Computed values

compound	symmetry	case	functional	remark	result	measured
MoWS2Te2	-	sheet	PBE+rVV10L	doubtful	ionisation energy 4.46 eV	-
vanadium(IV) selenide	-	two-dimensional crystal, uniaxially strained by +1% along a shortest lattice vector, transverse dimensions unchanged	GGA-PBE	not the ground state; doubtful	electronic DOS in a window of about ±0.2 eV centered on the Fermi energy 0.473 states/eV per atom; spin polarisation near the Fermi level -13.01 %; largest local spin magnetic moment μ_spin 0.778 μ_B	-
GeSi7	R3	+1.6% (0001) biaxial strain	PET-OMat-S (machine-learned potential)	-	V/N 19.2 Å3/atom	-
Pd6GeSi2	P-6	-	SevenNet-0 (machine-learned potential)	-	V/N 14.9 Å3/atom	-
VTaSi2	Pmmm	-	LDA	-	calculated band gap E_g 0.00 eV	-
ZnZrH6	R-3m	pressure: 20 GPa	GGA-PBEsol	-	volumetric strain -13.28 %	-
ZrNb2N3	Immm	constrained to the TaNb2N3 lattice	WC	-	electronic DOS in a window of about ±0.2 eV centered on the Fermi energy 0.382 states/eV per atom	-
MgMnTe2	P-4m2	-	AM05+U	-	largest local spin magnetic moment μ_spin 4.578 μ_B	-
CsCl-type caesium iodide	-	-1.2% (110) biaxial strain	GGA-PBE	without LO-TO splitting	highest-frequency Γ mode without LO–TO splitting 53 cm-1	unstrained CsI (Pm-3m): highest zone-centre phonon = 63.7 cm⁻¹ (give or take 1.7)
Sc2GeSiO7	Cm	-	SevenNet-l3i5 (machine-learned potential)	-	lowest zone-centre optic mode frequency (negative when imaginary) 89.67 cm-1	-
lanthanum aluminium oxide	Imma	pressure: 4.5 GPa	GGA-PBEsol	-	V/N 10.6 Å3/atom	LaAlO3 (Pm-3m) at ambient pressure: volume = 11.11 Å³/atom (diffraction)
cadmium selenogallate	P1	-	GGA-PBEsol	-	E_form -0.56 eV atom⁻¹	-